Relaxed structures from a DFT study of interstitial As in ZrSiO4 (I41/amd)

They can include metastable forms and reference structures, such as a clean host or a free molecule. Learned potentials proposed many of the starting structures, and made any amorphous part.

A periodic cell (AsO64Si16Zr16, charge -3), relaxed in r2SCAN with forces of up to 0.19 eV/Å left:
97
Lattice="6.6226 -6.6226 5.988 6.6226 6.6226 5.988 -6.6226 -6.6226 5.988" pbc="T T T"
O -1.138 -2.492 2.654
O 1.24 -1.676 2.699
Si -0.104 -1.628 3.695
Zr 3.323 1.622 3.724
O 3.359 -2.89 4.153
O 3.31 -0.46 4.174
O 0.003 -2.835 4.87
O 0.147 -0.471 4.93
Zr 0.021 -4.907 5.212
Si 3.32 -1.686 5.239
O 2.103 -4.859 5.578
O -4.412 -4.834 5.556
O 4.528 -5.084 5.686
O -2.035 -4.985 5.655
O 2.126 1.632 5.653
O 4.559 1.625 5.659
O 2.132 -1.731 6.34
O 4.544 -1.668 6.308
Si -3.275 -4.974 6.703
Si 3.26 -5.018 6.716
Zr 6.61 -1.656 6.745
Zr 0.014 -1.63 6.703
Si 3.336 1.6 6.724
Zr 6.595 4.994 6.802
O 7.203 -6.014 6.966
O 6.778 2.82 7.038
O 6.586 -3.713 7.134
O 0.004 -6.162 7.153
O 0.024 -3.734 7.167
O 6.647 0.426 7.162
O 2.798 -6.205 7.7
O -3.273 -6.204 7.767
O -3.273 -3.77 7.789
O 3.379 -3.796 7.792
O 3.329 0.373 7.786
O 3.28 2.796 7.806
Zr -3.344 -8.299 8.209
Zr 3.346 -8.328 8.21
Si 0.031 -4.953 8.234
Si 6.628 -4.94 8.237
Zr 3.317 -1.705 8.248
Si 6.641 1.691 8.198
As 5.237 -6.647 8.519
O 1.184 -8.334 8.632
O -1.238 -1.653 8.641
O -1.244 -8.254 8.659
O 7.84 -1.658 8.66
O 1.219 -1.643 8.659
O 5.406 -1.614 8.701
O -1.212 -4.983 9.282
O 7.896 -4.96 9.308
O 1.224 -4.902 9.328
O 5.427 1.561 9.277
O 7.86 1.717 9.274
O 5.593 -4.313 9.507
Si -0.013 -8.282 9.721
Zr 3.403 -5.036 9.69
Si -0.016 -1.652 9.719
Zr 9.953 1.637 9.725
Zr 3.351 1.655 9.702
Si 6.644 -1.625 9.759
O 3.305 -9.506 10.144
O 3.294 -2.886 10.14
O 9.908 -2.91 10.102
O 2.999 -7.084 10.213
O 9.903 -0.469 10.16
O 3.293 -0.442 10.167
O -0.017 -9.496 10.792
O 0.001 -7.063 10.795
O -0.015 -2.884 10.755
O -0.044 -0.431 10.779
O 6.661 -0.375 10.796
O 6.796 -2.756 10.914
Zr 0.079 -11.596 11.248
Si 3.238 -8.3 11.225
Zr 0.059 -4.949 11.202
Zr 6.656 -4.901 11.223
Si 3.31 -1.68 11.222
Si 9.923 -1.718 11.204
O 2.137 -4.979 11.632
O 4.568 -5.075 11.655
O 11.155 -1.823 12.224
O 2.065 -8.375 12.347
O 4.494 -8.253 12.264
O 2.107 -1.696 12.304
O 4.554 -1.676 12.266
O 8.735 -1.725 12.301
Si 3.337 -5.003 12.708
Zr 6.654 -1.621 12.738
O 6.636 -6.19 13.183
O 6.61 -3.747 13.155
O 3.288 -6.21 13.8
O 3.367 -3.774 13.772
Zr 3.308 -8.305 14.206
Si 6.624 -4.965 14.228
O 5.397 -4.965 15.287
O 7.852 -4.975 15.288

A periodic cell (AsO64Si16Zr16, charge -1), relaxed in r2SCAN with forces of up to 0.17 eV/Å left:
97
Lattice="6.6226 -6.6226 5.988 6.6226 6.6226 5.988 -6.6226 -6.6226 5.988" pbc="T T T"
O -1.196 -1.625 2.65
O 1.189 -2.111 2.733
Si -0.001 -1.724 3.748
Zr 3.314 1.674 3.749
O 3.361 -2.881 4.185
O 3.259 -0.443 4.155
O 0.084 -0.436 4.746
O -0.11 -2.876 4.887
Si 3.309 -1.649 5.24
Zr -0.022 -4.955 5.252
O -4.462 -4.522 5.451
O -2.106 -4.958 5.623
O 4.512 -4.935 5.622
O 2.078 -4.95 5.665
O 2.083 1.633 5.693
O 4.517 1.617 5.652
O 2.087 -1.675 6.31
O 4.531 -1.614 6.309
Si 3.314 -4.952 6.717
Si -3.361 -4.887 6.67
Zr -0.006 -1.64 6.734
Zr 6.628 -1.646 6.727
Si 3.311 1.642 6.739
Zr 6.647 4.891 6.729
O 6.289 -6.126 7.145
O 6.615 -3.713 7.144
O 6.537 2.822 7.118
O 0.005 -6.163 7.18
O -0.023 -3.727 7.183
O 6.645 0.42 7.164
As -4.896 -6.322 7.53
O 3.308 -6.171 7.788
O -3.296 -3.708 7.81
O 3.33 -3.733 7.782
O 3.318 0.431 7.82
O 3.323 2.878 7.79
O -2.854 -6.107 7.859
Zr -3.323 -8.352 8.24
Zr 3.335 -8.258 8.221
Zr 3.313 -1.648 8.235
Si 6.622 1.642 8.232
Si -0.003 -4.942 8.252
Si 6.671 -4.871 8.297
O -1.212 -8.289 8.652
O 1.231 -8.271 8.663
O 1.221 -1.672 8.659
O 7.839 -1.651 8.686
O -1.219 -1.598 8.667
O 5.407 -1.609 8.651
O 5.408 -4.96 9.329
O 1.238 -4.945 9.299
O 5.408 1.651 9.302
O 7.841 1.659 9.301
O -1.186 -4.903 9.361
O 7.747 -4.491 9.517
Si 0.002 -8.268 9.721
Zr 3.329 -4.959 9.717
Si 0.005 -1.637 9.734
Si 6.606 -1.624 9.748
Zr 3.31 1.704 9.715
Zr 9.925 1.651 9.732
O 3.43 -9.415 10.078
O 3.422 -2.878 10.078
O 3.304 -7.02 10.151
O 9.972 -2.868 10.162
O 3.221 -0.441 10.216
O 9.929 -0.432 10.167
O -0.041 -9.484 10.788
O 0.002 -7.048 10.789
O -0.054 -2.868 10.789
O 0.075 -0.43 10.825
O 6.629 -0.391 10.805
O 6.488 -2.783 10.881
Zr -0.001 -11.553 11.197
Si 3.325 -8.252 11.208
Zr 0.002 -4.962 11.22
Zr 6.61 -4.913 11.24
Si 3.299 -1.728 11.219
Si 9.935 -1.655 11.234
O 2.086 -4.969 11.655
O 4.517 -4.97 11.653
O 2.102 -2.128 12.219
O 2.091 -8.278 12.269
O 4.526 -8.235 12.302
O 8.704 -1.656 12.291
O 11.155 -1.659 12.301
O 4.494 -1.621 12.317
Si 3.304 -4.983 12.724
Zr 6.595 -1.629 12.733
O 6.607 -6.187 13.133
O 6.604 -3.738 13.16
O 3.283 -6.206 13.792
O 3.383 -3.803 13.838
Zr 3.308 -8.273 14.227
Si 6.611 -4.974 14.208
O 5.41 -4.998 15.302
O 7.838 -4.98 15.255

A periodic cell (AsO64Si16Zr16, charge +1), relaxed in r2SCAN with forces of up to 0.26 eV/Å left:
97
Lattice="6.6226 -6.6226 5.988 6.6226 6.6226 5.988 -6.6226 -6.6226 5.988" pbc="T T T"
O -1.256 -1.68 2.638
O 1.142 -2.205 2.689
As 1.399 -0.248 2.793
Zr 3.469 1.772 3.727
Si -0.114 -1.678 3.8
O 3.389 -2.858 4.152
O 3.18 -0.41 4.156
O -0.098 -2.891 4.874
O -0.255 -0.494 4.977
Zr 0.025 -4.96 5.221
Si 3.278 -1.66 5.235
O -2.058 -4.89 5.583
O 2.125 -4.931 5.649
O 4.531 1.648 5.64
O 2.088 1.664 5.615
O -4.501 -4.991 5.736
O 4.573 -5.012 5.668
O 2.052 -1.686 6.291
O 4.508 -1.585 6.282
Si 3.341 -4.962 6.727
Si -3.202 -4.922 6.726
Zr 6.596 -1.622 6.709
Si 3.296 1.657 6.71
Zr 6.549 4.83 6.669
Zr -0.061 -1.66 6.767
O 0.038 -6.181 7.144
O 6.523 -3.712 7.088
O 6.646 0.421 7.149
O 6.567 2.813 7.088
O 0.016 -3.75 7.17
O 6.687 -6.184 7.273
O 3.33 -6.179 7.804
O -2.908 -6.087 7.802
O -3.258 -3.697 7.8
O 3.354 -3.74 7.795
O 3.289 0.444 7.787
O 3.306 2.883 7.776
Zr -3.218 -8.34 8.144
Zr 3.289 -8.275 8.233
Si 0.051 -4.97 8.22
Si 6.549 -4.817 8.224
Zr 3.29 -1.644 8.215
Si 6.632 1.638 8.219
O -1.191 -8.251 8.628
O 1.228 -8.269 8.643
O 5.381 -1.66 8.648
O 7.817 -1.68 8.644
O -1.24 -1.623 8.675
O 1.211 -1.637 8.668
O 7.891 -4.773 9.196
O 1.263 -4.984 9.295
O -1.133 -4.92 9.339
O 5.416 -4.92 9.341
O 5.409 1.651 9.269
O 7.852 1.654 9.287
Si 0.013 -8.276 9.71
Zr 3.314 -4.963 9.731
Si 6.601 -1.66 9.721
Si -0.01 -1.631 9.728
Zr 3.338 1.668 9.713
Zr 9.949 1.667 9.721
O 3.284 -9.49 10.145
O 3.277 -2.872 10.135
O 3.303 -0.423 10.145
O 9.903 -0.407 10.148
O 3.311 -7.052 10.159
O 9.942 -2.839 10.151
O -0.003 -9.496 10.772
O -0.009 -7.056 10.779
O -0.015 -2.876 10.783
O 6.617 -2.88 10.8
O -0.004 -0.44 10.839
O 6.614 -0.436 10.787
Zr 0.038 -11.572 11.193
Si 3.281 -8.277 11.228
Zr 0.032 -4.993 11.214
Si 3.286 -1.651 11.2
Si 9.911 -1.617 11.216
Zr 6.597 -4.962 11.299
O 2.096 -4.961 11.651
O 4.532 -4.962 11.653
O 2.044 -8.269 12.279
O 4.463 -8.303 12.34
O 2.072 -1.657 12.29
O 4.529 -1.685 12.252
O 8.705 -1.639 12.29
O 11.138 -1.636 12.275
Si 3.317 -4.984 12.718
Zr 6.63 -1.636 12.697
O 6.658 -6.165 13.176
O 6.627 -3.733 13.156
O 3.301 -6.194 13.788
O 3.358 -3.778 13.79
Zr 3.279 -8.25 14.207
Si 6.643 -4.948 14.237
O 5.423 -4.97 15.303
O 7.858 -4.94 15.316

A periodic cell (AsO64Si16Zr16, charge +3), relaxed in r2SCAN with forces of up to 0.11 eV/Å left:
97
Lattice="6.6226 -6.6226 5.988 6.6226 6.6226 5.988 -6.6226 -6.6226 5.988" pbc="T T T"
O -1.206 -1.661 2.62
O 1.235 -1.619 2.608
Si 0.013 -1.673 3.683
Zr 3.384 1.637 3.743
O 3.34 -2.875 4.141
O 3.336 -0.435 4.122
O 0.03 -2.898 4.759
O -0.051 -0.493 4.798
Si 3.334 -1.647 5.192
Zr 0.067 -4.95 5.251
O -4.423 -4.997 5.496
O -2.009 -5.028 5.629
O 4.619 -4.992 5.612
O 2.086 1.691 5.637
O 4.535 1.666 5.635
O 2.18 -4.851 5.747
O 2.093 -1.648 6.26
O 4.535 -1.589 6.287
Si -3.246 -4.986 6.672
Zr -0.034 -1.69 6.676
Zr 6.644 -1.561 6.678
Si 3.303 1.713 6.688
Zr 6.644 4.961 6.689
Si 3.459 -4.963 6.751
O 6.597 -6.152 7.029
O -0.008 -3.751 7.133
O 6.61 0.451 7.147
O 0.074 -6.186 7.196
O 6.65 2.88 7.159
O 6.264 -3.556 7.642
O -3.31 -6.218 7.744
O 3.295 -6.169 7.824
As 7.555 -4.873 7.758
O -3.159 -3.772 7.778
O 3.713 -3.688 7.842
O 3.31 0.481 7.753
O 3.361 2.892 7.782
Zr 3.174 -1.493 8.117
Zr -3.294 -8.306 8.199
Zr 3.348 -8.307 8.196
Si 0.023 -4.945 8.229
Si 6.66 1.669 8.235
O 1.225 -1.773 8.626
O -1.21 -1.669 8.616
O 7.842 -1.513 8.6
O -1.19 -8.315 8.679
O 1.24 -8.349 8.677
O 5.336 -1.626 8.671
Si 5.168 -3.421 8.956
O -1.181 -5.002 9.309
O 1.243 -4.864 9.297
O 5.449 1.594 9.301
O 7.871 1.633 9.324
O 7.829 -5.169 9.433
O 5.219 -4.991 9.419
Si -0.007 -1.722 9.685
Si 6.685 -1.524 9.691
Zr 3.377 1.641 9.687
Zr 9.951 1.652 9.742
Si 0.026 -8.332 9.758
Zr 3.199 -5.203 9.865
O 3.382 -9.562 10.12
O 3.675 -2.944 10.067
O 9.906 -2.877 10.118
O 3.292 -0.501 10.081
O 3.256 -7.176 10.17
O 9.934 -0.433 10.167
O 6.362 -3.018 10.295
O 0.046 -0.479 10.711
O 0.062 -7.07 10.785
O -0.038 -2.901 10.789
O 0.01 -9.533 10.871
O 6.689 -0.484 10.878
Zr 0.027 -11.689 10.999
Si 3.31 -8.403 11.233
Zr 6.588 -5.088 11.189
Zr -0.016 -4.952 11.229
Si 3.413 -1.699 11.175
Si 9.928 -1.667 11.213
O 4.504 -5.075 11.713
O 2.071 -5.005 11.692
O 2.146 -1.789 12.186
O 2.087 -8.415 12.298
O 4.527 -8.305 12.286
O 4.602 -1.655 12.278
O 8.692 -1.724 12.273
O 11.158 -1.656 12.272
Si 3.298 -5.005 12.775
Zr 6.649 -1.612 12.828
O 6.611 -3.746 13.005
O 6.664 -6.223 13.101
O 3.281 -6.224 13.829
O 3.311 -3.768 13.81
Si 6.642 -4.952 14.102
Zr 3.346 -8.293 14.22
O 5.431 -4.97 15.198
O 7.862 -4.944 15.176

A periodic cell (AsO64Si16Zr16, charge +5), relaxed in r2SCAN with forces of up to 0.31 eV/Å left:
97
Lattice="6.6226 -6.6226 5.988 6.6226 6.6226 5.988 -6.6226 -6.6226 5.988" pbc="T T T"
O -1.218 -1.733 2.63
O 1.221 -1.579 2.579
Si 0.014 -1.683 3.678
Zr 3.48 1.647 3.749
O 3.325 -2.877 4.113
O 3.353 -0.434 4.138
O 0.03 -2.901 4.76
O -0.016 -0.471 4.77
Si 3.35 -1.66 5.183
Zr 0.035 -4.943 5.264
O -2.337 -5.006 5.562
O 4.536 -4.938 5.572
O 2.123 1.694 5.576
O 4.588 1.677 5.637
O 2.112 -4.832 5.761
O 2.106 -1.674 6.256
O 4.554 -1.625 6.279
Zr 6.685 -1.54 6.646
Si 3.33 1.711 6.644
Si 3.4 -4.943 6.743
Zr -0.025 -1.686 6.675
Zr 6.644 4.869 6.675
Si -3.306 -4.969 6.833
O 6.286 -6.227 7.033
O -0.071 -3.755 7.117
O 6.626 0.448 7.133
O 6.689 2.855 7.147
O 0.025 -6.169 7.161
O 6.35 -3.564 7.612
O 3.317 0.479 7.711
O -3.203 -6.224 7.824
O 3.31 -6.166 7.804
O 3.355 2.878 7.757
As 7.135 -5.071 7.861
O -3.164 -3.755 7.876
O 3.755 -3.7 7.853
Zr 3.178 -1.5 8.087
Zr -3.278 -8.309 8.203
Zr 3.343 -8.309 8.172
Si 0.05 -4.944 8.214
Si 6.672 1.651 8.226
O 1.243 -1.794 8.617
O -1.185 -1.627 8.615
O 5.371 -1.641 8.649
O 7.867 -1.485 8.587
O -1.178 -8.329 8.668
O 1.25 -8.327 8.658
Si 5.179 -3.363 8.995
O 1.303 -4.872 9.246
O 7.957 -5.146 9.292
O -1.116 -5.001 9.33
O 5.384 -4.99 9.326
O 5.445 1.599 9.288
O 7.854 1.625 9.335
Zr 3.409 1.643 9.584
Si 0.039 -8.337 9.741
Si 0.019 -1.706 9.685
Si 6.725 -1.503 9.685
Zr 9.911 1.663 9.689
Zr 3.246 -5.23 9.815
O 3.266 -9.613 10.134
O 3.318 -7.197 10.143
O 3.744 -2.946 10.06
O 9.93 -2.859 10.125
O 3.264 -0.482 10.07
O 9.947 -0.406 10.163
O 6.411 -3.009 10.287
O 0.082 -0.469 10.732
O 0.091 -7.074 10.772
O -0.011 -2.904 10.776
O 0.018 -9.541 10.854
O 6.667 -0.457 10.864
Zr -0.14 -11.68 10.981
Si 3.321 -8.421 11.222
Zr 6.652 -5.084 11.211
Zr 0.038 -4.963 11.209
Si 3.428 -1.683 11.168
Si 9.939 -1.648 11.206
O 2.128 -5.018 11.636
O 4.564 -5.065 11.659
O 2.158 -1.766 12.177
O 2.111 -8.396 12.297
O 4.547 -8.336 12.269
O 4.617 -1.652 12.267
O 8.697 -1.695 12.262
O 11.166 -1.665 12.27
O 1.659 -11.509 12.416
Si 3.349 -5 12.729
Zr 6.653 -1.61 12.819
O 6.683 -3.758 13.02
O 6.744 -6.214 13.105
O 3.311 -6.208 13.796
O 3.32 -3.766 13.771
Si 6.7 -4.955 14.127
Zr 3.368 -8.268 14.23
O 5.433 -4.973 15.163
O 7.876 -4.961 15.282

A periodic cell (AsO64Si16Zr16, charge -2, atomic moments summing to 0.8 μB), relaxed in r2SCAN with forces of up to 0.17 eV/Å left:
97
Lattice="6.6226 -6.6226 5.988 6.6226 6.6226 5.988 -6.6226 -6.6226 5.988" pbc="T T T"
O -1.093 -2.303 2.565
O 1.252 -1.646 2.671
Si -0.008 -1.612 3.75
Zr 3.324 1.634 3.732
O 3.351 -2.882 4.15
O 3.32 -0.45 4.185
O -0.004 -2.852 4.846
O 0.356 -0.496 4.987
Zr 0.015 -4.932 5.205
Si 3.334 -1.683 5.244
O -2.043 -4.98 5.646
O -4.433 -4.853 5.573
O 2.095 -4.855 5.575
O 4.528 -5.074 5.708
O 4.557 1.635 5.664
O 2.12 1.667 5.658
O 4.565 -1.673 6.303
O 2.163 -1.767 6.365
Si -3.276 -4.964 6.704
Si 3.246 -4.997 6.716
Zr 6.627 -1.69 6.741
Zr 0.038 -1.645 6.72
Si 3.333 1.621 6.727
Zr 6.63 4.95 6.745
O 7.093 -6.096 6.957
O 0.001 -6.18 7.148
O 6.62 -3.764 7.12
O 6.758 2.803 7.056
O 0.007 -3.751 7.151
O 6.65 0.398 7.158
O 2.832 -6.192 7.706
O -3.291 -6.197 7.765
O -3.26 -3.763 7.795
O 3.36 -3.793 7.807
O 3.325 0.392 7.785
O 3.303 2.826 7.801
Zr -3.324 -8.286 8.213
Zr 3.274 -8.304 8.206
Si 0.002 -4.966 8.222
Si 6.67 -5.011 8.196
Zr 3.334 -1.7 8.238
Si 6.657 1.652 8.194
O 1.163 -8.353 8.61
O -1.226 -1.668 8.634
O -1.245 -8.26 8.657
O 1.228 -1.674 8.662
O 7.856 -1.684 8.671
O 5.421 -1.643 8.675
As 5.184 -6.666 8.871
O -1.227 -4.994 9.282
O 7.899 -4.989 9.296
O 1.185 -4.895 9.328
O 5.431 1.625 9.263
O 7.867 1.681 9.272
O 5.557 -4.434 9.402
Si -0.016 -8.286 9.718
Zr 3.3 -5.004 9.722
Si -0.011 -1.663 9.713
Si 6.644 -1.651 9.746
Zr 9.952 1.647 9.72
Zr 3.346 1.669 9.703
O 3.343 -9.484 10.132
O 3.314 -2.873 10.14
O 9.965 -2.891 10.131
O 9.909 -0.449 10.144
O 2.863 -7.079 10.225
O 3.309 -0.431 10.157
O -0.006 -9.501 10.788
O -0.005 -7.07 10.792
O -0.033 -2.872 10.791
O -0.023 -0.434 10.757
O 6.646 -0.403 10.785
O 6.718 -2.813 10.875
Zr 0.061 -11.6 11.225
Si 3.238 -8.28 11.22
Zr 0.033 -4.977 11.208
Zr 6.66 -4.945 11.23
Si 3.316 -1.664 11.214
Si 9.938 -1.677 11.208
O 4.558 -5.049 11.642
O 2.119 -4.943 11.646
O 4.516 -8.206 12.234
O 2.102 -1.701 12.284
O 4.542 -1.658 12.277
O 8.719 -1.723 12.272
O 11.157 -1.655 12.27
O 2.083 -8.403 12.36
Si 3.337 -4.986 12.71
Zr 6.633 -1.643 12.719
O 6.602 -3.758 13.139
O 6.624 -6.192 13.186
O 3.295 -6.2 13.789
O 3.366 -3.761 13.777
Zr 3.32 -8.294 14.2
Si 6.622 -4.963 14.226
O 5.403 -4.958 15.296
O 7.857 -4.96 15.278

A periodic cell (AsO64Si16Zr16, atomic moments summing to 0.7 μB), relaxed in r2SCAN with forces of up to 0.20 eV/Å left:
97
Lattice="6.6226 -6.6226 5.988 6.6226 6.6226 5.988 -6.6226 -6.6226 5.988" pbc="T T T"
O 1.146 -2.025 2.686
O -1.248 -1.666 2.664
Si -0.032 -1.722 3.744
Zr 3.364 1.695 3.751
O 3.356 -2.885 4.197
O 3.347 -0.441 4.159
O 0.037 -0.427 4.731
O -0.079 -2.875 4.88
Zr -0.008 -4.959 5.238
Si 3.319 -1.644 5.247
O -4.478 -4.702 5.509
O -2.08 -4.865 5.576
O 2.079 1.642 5.641
O 2.092 -4.955 5.652
O 4.54 -4.983 5.663
O 4.518 1.637 5.666
O 2.082 -1.645 6.299
O 4.533 -1.631 6.322
Si 3.308 -4.956 6.727
Si -3.275 -4.867 6.678
Zr -0.009 -1.645 6.74
Zr 6.623 -1.631 6.724
Si 3.285 1.649 6.725
Zr 6.584 4.858 6.752
O 6.544 -3.717 7.112
O 6.549 2.82 7.118
O 0.018 -6.166 7.164
O -0.017 -3.727 7.181
O 6.639 0.42 7.16
O 6.512 -6.165 7.3
As -4.637 -6.302 7.74
O -2.659 -6.147 7.736
O 3.301 -6.17 7.804
O -3.227 -3.696 7.815
O 3.291 -3.728 7.781
O 3.294 0.438 7.805
O 3.292 2.885 7.779
Zr 3.305 -8.256 8.23
Si -0.013 -4.949 8.238
Zr 3.304 -1.645 8.232
Si 6.621 1.636 8.23
Zr -3.249 -8.377 8.256
Si 6.48 -4.815 8.277
O -1.177 -8.322 8.644
O 1.238 -8.257 8.655
O 7.834 -1.66 8.662
O -1.221 -1.596 8.683
O 1.214 -1.634 8.669
O 5.398 -1.648 8.66
O 1.212 -4.962 9.302
O 5.294 -4.879 9.34
O 5.403 1.652 9.284
O 7.838 1.657 9.3
O -1.183 -4.889 9.367
O 7.694 -4.7 9.372
Si 0.023 -8.269 9.72
Zr 3.254 -4.955 9.74
Si 6.613 -1.64 9.737
Zr 9.922 1.647 9.737
Zr 3.313 1.698 9.7
Si 0.003 -1.62 9.751
O 3.351 -9.439 10.101
O 3.313 -2.87 10.106
O 3.291 -7.022 10.164
O 9.933 -2.865 10.166
O 3.294 -0.421 10.198
O 9.921 -0.429 10.16
O -0.004 -9.485 10.784
O -0.002 -7.05 10.789
O -0.032 -2.859 10.805
O 6.588 -2.835 10.836
O 6.61 -0.413 10.799
O 0.041 -0.419 10.861
Zr 0.004 -11.546 11.173
Si 3.314 -8.257 11.215
Zr -0.011 -4.965 11.217
Zr 6.586 -4.943 11.241
Si 3.308 -1.689 11.214
Si 9.921 -1.645 11.23
O 2.066 -4.951 11.665
O 4.506 -4.969 11.666
O 2.066 -1.835 12.249
O 2.088 -8.293 12.284
O 4.528 -8.239 12.296
O 4.524 -1.729 12.287
O 8.703 -1.641 12.294
O 11.147 -1.645 12.295
Si 3.291 -4.986 12.728
Zr 6.61 -1.641 12.718
O 6.6 -6.185 13.124
O 6.621 -3.744 13.142
O 3.28 -6.205 13.794
O 3.314 -3.798 13.828
Zr 3.311 -8.265 14.224
Si 6.607 -4.971 14.199
O 5.4 -4.977 15.29
O 7.824 -4.98 15.261

A periodic cell (AsO64Si16Zr16, charge +2, atomic moments summing to 0.8 μB), relaxed in r2SCAN with forces of up to 0.24 eV/Å left:
97
Lattice="6.6226 -6.6226 5.988 6.6226 6.6226 5.988 -6.6226 -6.6226 5.988" pbc="T T T"
O -1.293 -1.706 2.63
O 1.082 -2.078 2.779
As 1.544 -0.187 2.806
Si -0.217 -1.828 3.809
Zr 3.475 1.827 3.76
O 3.395 -2.866 4.142
O 3.23 -0.416 4.144
O -0.061 -0.508 4.775
O -0.207 -2.955 4.923
Zr 0.014 -5.013 5.249
Si 3.292 -1.668 5.233
O -2.076 -4.959 5.618
O 2.103 1.664 5.604
O 4.566 -5.016 5.661
O -4.53 -4.946 5.718
O 2.115 -4.932 5.655
O 4.542 1.676 5.656
O 2.053 -1.701 6.273
O 4.513 -1.592 6.285
Si 3.337 -4.959 6.727
Si -3.249 -4.894 6.719
Zr 6.604 -1.625 6.708
Si 3.297 1.658 6.718
Zr 6.544 4.849 6.673
Zr -0.033 -1.674 6.778
O 6.503 -3.722 7.061
O 6.6 2.833 7.117
O 0.018 -6.191 7.155
O 0.024 -3.75 7.192
O 6.643 0.426 7.15
O 6.738 -6.206 7.338
O 3.329 -6.177 7.801
O -3.114 -6.082 7.832
O -3.218 -3.674 7.791
O 3.35 -3.737 7.797
O 3.29 0.437 7.785
O 3.29 2.883 7.782
Zr -3.144 -8.415 8.151
Zr 3.264 -8.271 8.225
Si 0.048 -4.976 8.231
Si 6.557 -4.797 8.223
Zr 3.295 -1.648 8.225
Si 6.627 1.636 8.228
O 1.226 -8.27 8.638
O -1.173 -8.243 8.626
O 5.385 -1.669 8.648
O 7.822 -1.678 8.641
O -1.232 -1.614 8.67
O 1.211 -1.631 8.66
O 7.88 -4.67 9.206
O -1.152 -4.951 9.332
O 1.255 -4.993 9.306
O 5.418 -4.914 9.335
O 5.399 1.643 9.277
O 7.841 1.668 9.305
Si 0.027 -8.268 9.717
Zr 3.31 -4.962 9.722
Si 6.606 -1.665 9.715
Si -0.005 -1.629 9.73
Zr 3.324 1.662 9.714
Zr 9.937 1.652 9.729
O 3.301 -7.053 10.141
O 9.898 -0.399 10.143
O 3.303 -9.495 10.156
O 3.264 -2.872 10.154
O 9.957 -2.812 10.152
O 3.284 -0.425 10.156
O -0.001 -9.496 10.76
O 0 -7.054 10.787
O -0.011 -2.873 10.787
O 6.616 -2.875 10.807
O 0.003 -0.441 10.849
O 6.617 -0.449 10.789
Zr 0.021 -11.563 11.166
Si 3.289 -8.267 11.221
Zr 0.04 -4.99 11.223
Si 3.275 -1.648 11.217
Si 9.918 -1.595 11.22
Zr 6.607 -4.935 11.263
O 2.101 -4.97 11.645
O 4.542 -4.986 11.647
O 2.064 -8.278 12.286
O 4.506 -8.223 12.301
O 4.533 -1.683 12.26
O 2.082 -1.65 12.343
O 8.705 -1.633 12.285
O 11.142 -1.617 12.276
Si 3.32 -5.003 12.704
Zr 6.642 -1.649 12.693
O 6.648 -6.177 13.115
O 6.627 -3.743 13.144
O 3.294 -6.192 13.792
O 3.336 -3.792 13.78
Zr 3.29 -8.233 14.198
Si 6.635 -4.975 14.208
O 5.412 -4.983 15.275
O 7.846 -4.972 15.292

A periodic cell (AsO64Si16Zr16, charge +4, atomic moments summing to 0.8 μB), relaxed in r2SCAN with forces of up to 0.17 eV/Å left:
97
Lattice="6.6226 -6.6226 5.988 6.6226 6.6226 5.988 -6.6226 -6.6226 5.988" pbc="T T T"
O -1.203 -1.668 2.615
O 1.232 -1.614 2.602
Si 0.013 -1.675 3.683
Zr 3.412 1.639 3.768
O 3.344 -2.876 4.138
O 3.343 -0.435 4.123
O 0.028 -2.897 4.76
O -0.044 -0.487 4.794
Si 3.343 -1.649 5.193
Zr 0.062 -4.947 5.254
O -2.053 -5.011 5.628
O 4.613 -5.001 5.605
O -4.536 -4.942 5.631
O 2.092 1.685 5.637
O 4.543 1.669 5.645
O 2.174 -4.84 5.751
O 2.103 -1.654 6.266
O 4.546 -1.589 6.286
Si -3.258 -4.988 6.686
Si 3.457 -4.962 6.747
Zr -0.027 -1.692 6.677
Zr 6.661 -1.541 6.659
Si 3.306 1.71 6.694
Zr 6.649 4.909 6.684
O 6.59 -6.153 7.026
O -0.016 -3.75 7.127
O 6.604 0.454 7.145
O 0.069 -6.179 7.185
O 6.653 2.869 7.159
O 6.388 -3.594 7.622
O -3.364 -6.216 7.746
O 3.297 -6.161 7.825
As 7.51 -4.966 7.806
O -3.323 -3.785 7.797
O 3.779 -3.688 7.826
O 3.314 0.482 7.765
O 3.356 2.887 7.792
Zr 3.182 -1.497 8.118
Zr -3.292 -8.317 8.201
Zr 3.346 -8.304 8.192
Si 0.033 -4.942 8.223
Si 6.647 1.662 8.24
O 1.231 -1.772 8.628
O -1.208 -1.675 8.617
O 5.365 -1.669 8.643
O 7.853 -1.49 8.595
O -1.19 -8.305 8.67
O 1.242 -8.338 8.672
Si 5.201 -3.427 8.947
O -1.184 -4.989 9.291
O 1.253 -4.864 9.29
O 5.428 1.6 9.301
O 7.856 1.628 9.331
O 7.876 -5.179 9.434
O 5.257 -4.997 9.406
Si 0.025 -8.323 9.749
Si -0.004 -1.718 9.687
Si 6.703 -1.525 9.688
Zr 3.361 1.649 9.689
Zr 9.934 1.655 9.735
Zr 3.212 -5.201 9.855
O 3.354 -9.571 10.13
O 3.688 -2.938 10.056
O 9.918 -2.873 10.121
O 3.29 -0.486 10.096
O 3.289 -7.175 10.165
O 9.936 -0.427 10.166
O 6.391 -3.029 10.279
O 0.045 -0.479 10.721
O 0.063 -7.059 10.774
O -0.035 -2.906 10.786
O 0.002 -9.523 10.861
O 6.671 -0.483 10.872
Zr -0.018 -11.676 10.969
Si 3.315 -8.399 11.233
Zr 6.583 -5.088 11.208
Zr -0.006 -4.955 11.224
Si 3.415 -1.701 11.175
Si 9.934 -1.662 11.213
O 4.509 -5.066 11.708
O 2.076 -5.009 11.681
O 2.144 -1.8 12.181
O 2.089 -8.38 12.29
O 4.527 -8.334 12.296
O 4.599 -1.656 12.283
O 8.697 -1.717 12.271
O 11.164 -1.65 12.275
Si 3.297 -5.002 12.768
Zr 6.651 -1.606 12.824
O 6.619 -3.746 13.002
O 6.664 -6.221 13.101
O 3.283 -6.217 13.826
O 3.298 -3.768 13.808
Si 6.644 -4.949 14.099
Zr 3.346 -8.273 14.225
O 5.423 -4.962 15.182
O 7.857 -4.947 15.187
